NiPd3O4 in P2/m, monoclinic was studied in r²SCAN+U+rVV10 (remark: the magnetic order is undecided), where its highest magnetic moment on any atom equals 1.61 Bohr magnetons, its magnetization equals 0.22 T, its magnitude of the spin polarization at the Fermi level equals 3 % and its lowest energy among non-FM spin configurations, referenced to FM equals 2.6 meV per magnetic atom.
Within r²SCAN+rVV10, Rb2(NH2)Cl in Pbcm, orthorhombic is found to have an atomic volume of 20 A^3/atom.
Within r²SCAN, TaN2 in C2/m is found to have a net magnetic moment μ of 0.0 μB/atom.
VNiSb in F-43m (double counting: fixed, kelvin: 600) was studied in r²SCAN+DMFT at 600 K with a fixed double counting, paramagnetic, where its PM-state E_gap (DMFT) equals 0.0 eV, its largest long-lived local moment of the paramagnet along a single axis from dynamical mean-field theory equals 2.02 Bohr magnetons and its largest equal-time local moment along one axis in DMFT equals 2.59 Bohr magnetons.
Within r²SCAN+rVV10, YBiIrO5 in P-1 is found to have a crystal density of 9.16 g/cm3, a formation energy ΔE_cp relative to the most competing phases of 33 meV atom⁻¹ and an energy of cohesion of 5.60 eV per atom.
Fe2CuAuP2 in Cm, monoclinic was studied in r²SCAN+rVV10 (remark: the magnetic order is undecided), where its net magnetic moment μ equals 0.2 μB/atom.
Within r²SCAN, TaMn2Fe6(5-1-43) surface in R-3, rhombohedral is found to have a γ_surf of 2.4 J/m2.
Within r²SCAN, Co7Ge3(31-1) surface in C2/m, monoclinic is found to have a γ_surf of 1.7 J/m2.
Within r²SCAN, Li3Ni2As2Cl in I4/mmm, tetragonal is found to have an atomic volume of 16 A^3/atom.
K5TiVOF12 in Cm, monoclinic was studied in r²SCAN, where its theoretical electronic band gap equals 1.8 eV.
W4MnSi2 in Ima2, orthorhombic was studied in r²SCAN, where its atomic volume equals 14 A^3/atom.
Sc2Te3 (scandium(III) telluride) in R-3c, rhombohedral was studied in r²SCAN, where its atomic volume equals 31 A^3/atom. When Sc2Te3 (Fddd) is measured, the volume is 29.41 Å³/atom (298 K, diffraction).
Within r²SCAN, LuYMoFe3 in P63mc, hexagonal is found to have a crystal density of 8.58 g/cm3, a formation energy ΔE_cp relative to the most competing phases of 128 meV atom⁻¹, an energy of cohesion of 4.60 eV per atom and a DOS(E_F) of 1.03 per eV per atom.
K2Ba3Fe8Co2As10 in C2/m, monoclinic was studied in r²SCAN, where its formation energy per atom equals -0.6 eV per atom.
Within r²SCAN+rVV10, Co2PtS3 in P42/mmc, tetragonal is found to have a crystal density of 6.36 g/cm3, a formation energy ΔE_cp relative to the most competing phases of 31 meV atom⁻¹ and an energy of cohesion of 4.70 eV per atom.
Within GGA-PBEsol, Ti4CoC4 in P4/nmm, tetragonal is found to have a formation energy per atom of -0.8 eV per atom.
MnNb2N3 in P63/mcm, hexagonal was studied in r²SCAN, where its atomic volume equals 10 A^3/atom.
NiSe in P4/nmm was studied in r²SCAN+rVV10, where its atomic volume equals 18 A^3/atom. In the lab, NiSe (P63/mmc) shows a volume of 15.55 Å³/atom (diffraction).
Within Boltzmann equation in r²SCAN, V3Mn2Fe in P-3m1 (temperature: 300) is found to have a ⟨Γ/ω⟩ (phonon BTE, r2SCAN, 300 K) of 0.14 % and a relative coherence contribution to the lattice thermal conductivity at 300 K (BTE, r2SCAN) of 0.27 %.
Ti2CuZn3(11-21) surface in P63/mmc, hexagonal was studied in r²SCAN, where its γ_surf equals 1.9 J/m2.
Within G0W0 from HSE06, KTlBiF6 in P21/c, monoclinic (start: HSE06) is found to have a min. E_g^dir (G0W0, HSE06 start) of 5.06 eV and a difference between the lowest direct and fundamental band gaps (E_dir − E_g) from G₀W₀ on top of HSE06 of 0.04 eV.
Within PBEsol+DMFT at 600 K with a fixed double counting, paramagnetic, CoGa2Al6 in P-62m, hexagonal is found to have a PM-state E_gap (DMFT) of 0.0 eV, a DMFT mass enhancement of 1.05, a DMFT electronic specific heat coefficient per formula unit of 6.1 mJ/(mol K²), a largest equal-time local moment along one axis in DMFT of 1.29 Bohr magnetons and a largest long-lived local moment of the paramagnet along a single axis from dynamical mean-field theory of 0.03 Bohr magnetons.
Within a test of r²SCAN+rVV10's magnetic order (no splitting calculated), OsTe2Cl12 in P-1, triclinic is found to have an average altermagnetic spin splitting (HSE06) of 0.000 eV.
Within r²SCAN, NbNiSi(013) surface in Pnma, orthorhombic (NSP calculation) is found to have a γ_surf of 2.6 J/m2.